Computed values

When Pd3AuSn6 [R-3m, rhombohedral] is calculated with r²SCAN+rVV10, the V/N is 21.9 Å³ per atom. When TaRuCu3Pt [Cm, monoclinic] (Cm order with 42% unlike pairs) is calculated with DFT (PBEsol), the V/N is 13.3 Å³ per atom. As measured, unstrained GeSe (Pnma) has a volume of 22.91 Å³/atom (diffraction). When GeSe (germanium(II) selenide) [P6_3/mmc, hexagonal] (-2.4% biaxial strain in the (10-10) plane) is calculated with HISS, the V/N is 21.9 Å³ per atom. We ran SCAN on W2RuNi [P4/mmm, tetragonal] and found that its V/N is 13.7 Å³ per atom. When MgHgZnSe3 [P6_3mc, hexagonal] (at 6 GPa) is calculated with DFT (LDA), the V/N is 23.4 Å³ per atom. Measurements on Ca2IrO4 (P-62m) at ambient pressure find a volume of 11.70 Å³/atom (diffraction). When Ca2IrO4 [Cmce, orthorhombic] (at 8 GPa) is calculated with MACE-MPA-0 (machine-learned potential), the V/N is 12.3 Å³ per atom. We ran DFT (PBEsol) on Ta3W2Mo3 [Immm] (+2.4% uniaxial strain along [010]) and found that its V/N is 16.3 Å³ per atom. We ran MACE-MPA-0 (machine-learned potential) on CdPbSeTe [P4/nmm, tetragonal] (at 1 GPa) and found that its V/N is 29.7 Å³ per atom. When In3Ga2P5 [P4/mmm, tetragonal] is calculated with MS1, the V/N is 20.7 Å³ per atom. We ran MACE-MPA-0 (machine-learned potential) on Cr6PdGa [Pm-3] and found that its V/N is 12.4 Å³ per atom. When unstrained Ga4GeO8 (C2/m) is measured, the volume is 10.84 Å³/atom (diffraction). When α-Ga4GeO8 (-1.5% uniaxial strain along [010]) is calculated with DFT (r2SCAN), the V/N is 10.9 Å³ per atom. When Li2HgGeS2Se2 [Fmm2, orthorhombic] is calculated with CHGNet 0.3.0 (machine-learned potential), the V/N is 24.2 Å³ per atom. When Ca2CdZnSe4 [Pmm2, orthorhombic] is calculated with DFT (r2SCAN), the V/N is 30.3 Å³ per atom. When KMnVF6 [P312] (-3% biaxial strain in the (0001) plane) is calculated with CHGNet 0.3.0 (machine-learned potential), the V/N is 16.6 Å³ per atom. When C10H8Cl2AgI2N2 [P-1, triclinic] is calculated with r²SCAN+D3(BJ), the V/N is 13.7 Å³ per atom. We ran DFT (PBEsol) on Y2Ir6Al [C2/m, monoclinic] and found that its V/N is 17.1 Å³ per atom. When Zn4HfGeO8 [C2/m, monoclinic] is calculated with hybrid DFT (HSE06), the V/N is 11.2 Å³ per atom. We ran r²SCAN+D3(BJ) on Sr3Bi2Te6 [R-3m, rhombohedral] and found that its V/N is 36.1 Å³ per atom. When Mg5PdIn2 [I4/mmm] is calculated with DFT (r2SCAN), the V/N is 20.1 Å³ per atom. We ran DFT (r2SCAN) on Cu2ZnSnS3Se [Cc, monoclinic] and found that its V/N is 20.8 Å³ per atom. When TiNb9 [P4/mmm] is calculated with GFN1-xTB (tight binding), the V/N is 18.6 Å³ per atom. We ran DFT (r2SCAN) on LiZr4In [Cmmm] and found that its V/N is 22.0 Å³ per atom. When Mg3W2N6 [I4/mmm] is calculated with DFT (PBEsol), the V/N is 12.0 Å³ per atom. We ran PET-OMat-S (machine-learned potential) on Ba3SrNi4O8 [Imm2] and found that its V/N is 15.9 Å³ per atom.